1. YFePt4 (space group P-6m2): DFT-PBEsol density of states within about 0.4 eV of the Fermi level 0.977 states/eV per atom, spin polarisation near the Fermi level -27.25 %, largest spin moment on one atom 2.645 μB
2. KAg$_3$H$_2$N$_2$ (space group R3m): DFT-r2SCAN (remark: doubtful) density of states within about 0.4 eV of the Fermi level 0.219 states/eV per atom
3. SnHfGe$_2$ (space group R3m): revPBE density of states within about 0.4 eV of the Fermi level 0.266 states/eV per atom
4. BaPd$_2$Bi$_2$ (space group P4/mmm): DFT-r2SCAN density of states within about 0.4 eV of the Fermi level 0.512 states/eV per atom
5. MoAl$_{12}$ (space group Im$\bar{3}$), neutral Mo antisite on the Al site, 26-atom cell: DFT (LDA) density of states within about 0.4 eV of the Fermi level 0.393 states/eV per atom
6. Zr$_3$TaC$_4$ (space group Pm$\bar{3}$m), Hf-for-Zr substitution, 1 in 12: DFT-PBEsol density of states within about 0.4 eV of the Fermi level 0.238 states/eV per atom
7. YTiO3 (space group R3c): DFT-PBEsol density of states within about 0.4 eV of the Fermi level 0.428 states/eV per atom, largest spin moment on one atom 0.795 μB [observed: YTiO3 (Pnma): ordered moment 0.753 μB (for Ti, 2 K, neutron powder diffraction)]
8. MoCoAl$_{10}$ (space group R$\bar{3}$): LDA (VWN) density of states within about 0.4 eV of the Fermi level 0.490 states/eV per atom
9. CuRh$_2$N$_2$Cl$_2$ (space group R3m), neutral Rh antisite on the Cu site (3-fold site), 28-atom cell: DFT-PBEsol density of states within about 0.4 eV of the Fermi level 0.467 states/eV per atom
10. HfNbCN (space group R3m), Bi-for-Nb substitution, 1 in 7: DFT-PBEsol density of states within about 0.4 eV of the Fermi level 0.295 states/eV per atom
11. Hf2Zr2C3N (space group R-3m): BLYP density of states within about 0.4 eV of the Fermi level 0.161 states/eV per atom
12. SiC (space group Pm), N-for-C substitution (site 2 of 6), 1 in 12: GFN1-xTB (tight binding) density of states within about 0.4 eV of the Fermi level 0.054 states/eV per atom
13. Ag$_6$SnSb (space group Pmm2): DFT-PBE density of states within about 0.4 eV of the Fermi level 0.272 states/eV per atom
14. Mn3Ge (space group Pm-3m), neutral Ge vacancy, 32-atom cell: DFT-PBEsol density of states within about 0.4 eV of the Fermi level 1.246 states/eV per atom, spin polarisation near the Fermi level 41.74 %, largest spin moment on one atom 1.868 μB
15. ZrTiN2 (space group P3m1), neutral N interstitial, 36-atom cell: rSCAN density of states within about 0.4 eV of the Fermi level 0.293 states/eV per atom
16. L12 Ag$_3$In (space group Pm$\bar{3}$m): DFT (LDA) (remark: doubtful: the k-mesh, or the interpolation on it, may be too coarse) density of states within about 0.4 eV of the Fermi level 0.305 states/eV per atom
17. TaNbAl$_6$ (space group P4/mmm), Zn-for-Al substitution (next to 8 Al and 4 Ta), 16.7% Zn: PW91 density of states within about 0.4 eV of the Fermi level 0.304 states/eV per atom
18. L10 PdAu: DFT-PBE (remark: doubtful) density of states within about 0.4 eV of the Fermi level 0.731 states/eV per atom
19. TaWN$_2$ (space group Pmm2), neutral Ta antisite on the W site, 32-atom cell: DFT-PBE density of states within about 0.4 eV of the Fermi level 0.368 states/eV per atom
20. YNi$_2$Ge$_2$ (space group I4/mmm), neutral Y-site vacancy, 25-atom cell: DFT-r2SCAN density of states within about 0.4 eV of the Fermi level 0.665 states/eV per atom
21. NbWS$_2$Se$_2$ (space group P$\bar{6}$m2), neutral W antisite on the Nb site, 24-atom cell: GFN1-xTB (tight binding) density of states within about 0.4 eV of the Fermi level 0.421 states/eV per atom
22. GaTa4Se8 (space group F-43m), Nb substituting for Ta, 6.25% Nb: DFT-PBEsol (remark: doubtful: the cells may differ in a second way, such as a distortion that only some of them made, so their differences needn't come from the stated change) density of states within about 0.4 eV of the Fermi level 0.374 states/eV per atom
23. Fe$_2$Co$_3$Ni$_3$ (space group P$\bar{4}$m2), Pd-for-Ni substitution (next to 4 Co, 4 Fe and 4 Ni), 16.7% Pd: DFT-r2SCAN density of states within about 0.4 eV of the Fermi level 0.631 states/eV per atom, spin polarisation near the Fermi level -60.25 %, net spin moment of the cell 25.44 μB, largest spin moment on one atom 3.044 μB
24. Ta$_3$MoW$_2$N$_6$ (space group P3): rVV10 (remark: doubtful: the average over energy may be far from the value at the Fermi level itself, and can even change the other way) density of states within about 0.4 eV of the Fermi level 0.438 states/eV per atom